At the DFT (r2SCAN) level, TiGeSi (C2/c) shows a density of states within about 0.2 eV of the Fermi energy of 0.336 states/eV per atom.
According to DFT-PBEsol, a (100)-oriented surface of PdPtGe2 (Pmn2_1) (5.5-Å-thick slab) has an E_surf of 1.37 J m-2.
At the DFT-PBE level, SnCdSb2 (R3m) shows a volume of 36.3 Å3/atom.
Experimentally, Mo (bcc, Im-3m) has a mean surface energy of 2.2 J/m². According to DFT-PBE, a (110)-oriented surface of bcc Mo (8.9-Å-thick slab) has an E_surf of 2.82 J m-2.
At the MACE-MPA-0 (machine-learned potential) level, Cl substituting for N in Nb2CN (Imm2) (1 in 8) shows a ΔE_sub of 2.55 eV.
At the PBE+D3(BJ) level, a neutral Va(I) center in VTiI6 (P-31m) (24-atom simulation cell) shows a density of states within about 0.4 eV of the Fermi energy of 0.701 states/eV per atom, a DOS spin polarization near E_F of 49.27 %, a M_tot per cell of 7.998 μB and a largest atomic spin magnetic moment of 2.315 μB.
At the DFT (r2SCAN) level, HfScB4 (Immm) (remark: doubtful: it includes the strain energy of another functional's geometry) shows an E_f of -1.00 eV/atom.
According to PBE+D3(BJ), a Nb(Zr) center in ZrHfSe3Te (Pm) (1 of 4 replaced) (remark: doubtful) has a density of states within about 0.4 eV of the Fermi energy of 0.309 states/eV per atom.
At the DFT-PBEsol level, GaInPAs (Pm) shows a volume of 23.9 Å3/atom.
According to DFT-PBE, B substituting for N (next to 2 Sc and 4 Zr) in Zr3ScN4 (Pm-3m) (1 in 16) has a length of lattice vector a of 4.595 angstrom, an average distance from the impurity site to the 6 nearest atoms of 2.305 angstrom and a per-atom volume change ΔV/V_0 of 1.305 %.
At the DFT-PBE level, a (10-10)-oriented surface of MgZn2-type CrBe2 (10.9-Å-thick slab) (remark: doubtful) shows an electron work function of 4.63 eV.
At the DFT (r2SCAN) level, a neutral Vac(Ti) center in TiHf2C3 (P-3m1) (24-atom simulation cell) shows a density of states within about 0.4 eV of the Fermi energy of 0.267 states/eV per atom.
According to DFT-PBE, a (0001)-oriented surface of D019 SnTi3 (P6_3/mmc) (9.5-Å-thick slab) has an E_surf of 1.53 J m-2.
According to MEAM (force field), a (001)-oriented surface of B11 AgZr (P4/nmm) (19.6-Å-thick slab) has an E_surf of 2.54 J m-2.
As measured, CdS (P63mc) has a band gap of 2.58 eV (at 1.3 K). At the DFT (r2SCAN) level, greenockite (CdS) shows a calculated E_g (direct) of 1.554 eV.
At the DFT-PBE level, a Ta(Ti) center (next to 4 Mo and 4 Ru) in CoRuMoTi3 (P4mm) (doped with 8.33% tantalum and biaxially strained by +0.5% in the (001) plane) shows a density of states within about 0.4 eV of the Fermi energy of 0.769 states/eV per atom, a DOS spin polarization near E_F of 1.72 %, a M_tot per cell of 1.337 μB and a largest atomic spin magnetic moment of 0.574 μB.
At the hybrid DFT (HSE06) level, a film with its surfaces parallel to the (11-20) planes of CrNaSe2 (thickness: approx. 8 Å, indexing: ordered cell, substitution: Cu for outermost Na) shows a net magnetization of 0.75 μB/atom.
According to DFT (r2SCAN), a neutral Vac(Ga) center in a sheet of GaSe (36-atom simulation cell) has a thickness between the outermost atoms of 4.777 angstrom, a mean radial shift ⟨Δr⟩ of the defect's first neighbours (negative if inward) of -0.603 angstrom and a maximum host-atom displacement of 1.180 angstrom.
According to DFT (LDA), a (11-20)-oriented surface of Al4GaSb5 (R3m) (4.4-Å-thick slab) (remark: doubtful: it includes the strain energy of another functional's geometry) has an E_surf of 0.62 J m-2.
At the DFT-PBE level, a neutral Vac(Te) center (next to 1 Ag and 3 In) in InAgTe2 (R3m) (28-atom simulation cell) shows a density of states within about 0.4 eV of the Fermi energy of 0.397 states/eV per atom.
At the DFT-PBE level, a neutral Vac(Ga) center (next to 1 Ga and 3 Se) in a sheet of Ga2TeSe (relative to the pure elements, supercell of 64 atoms) shows a formation energy E_f of 2.44 eV.
According to DFT (r2SCAN), a (10-10)-oriented surface of cinnabar-type HgSe (13.5-Å-thick slab) has an EA of 4.68 eV.
At the MACE-MPA-0 (machine-learned potential) level, AlGaNP (R3m) shows a volume of 15.9 Å3/atom.
In the lab, VN (Fm-3m) shows a work function of 3.56 eV. At the revPBE level, the (11-20) surface of WC-type VN (P-6m2) (9.5 Å film) shows an electron work function of 3.96 eV.
At the DFT (LDA) level, W3NbSe8 (Pm) shows a calculated E_gap of 0.00 eV.
At the DFT-PBEsol level, Sb2MnFeO6 (R3) (remark: not the ground state; doubtful) shows a density of states within about 0.4 eV of the Fermi energy of 0.372 states/eV per atom and a DOS spin polarization near E_F of -87.30 %.
According to DFT-PBEsol, a neutral Zr vacancy in ZrW2 (I41/amd) (under -2.4% of biaxial strain in the (001) plane, 24-atom cell) has a density of states within about 0.4 eV of the Fermi energy of 0.745 states/eV per atom.
In the lab, AgCl (Fm-3m) shows an electron affinity of 3 eV. At the DFT-PBEsol level, the (001) surface of rock-salt AgCl (Fm-3m) (13.6 Å film) shows an EA of 4.51 eV.
According to DFT-PBEsol, SnGe (P3m1) has a length of lattice vector a of 4.314 angstrom and a cell length c of 10.73 angstrom.
According to PET-OMat-S (machine-learned potential), a (110)-oriented surface of chalcopyrite InCuSe2 (6.1-Å-thick slab) has an E_surf of 0.31 J m-2.
According to PBE0@PBE, In2SeS (P63mc) has a calculated largest gap near E_F of 1.919 eV and a calculated HOMO-LUMO gap of 1.919 eV.
According to DFT-PBE, the (11-20) surface of GaAlNAs (P3m1) (5.4 Å film) has a valence band maximum below the vacuum level of 5.11 eV.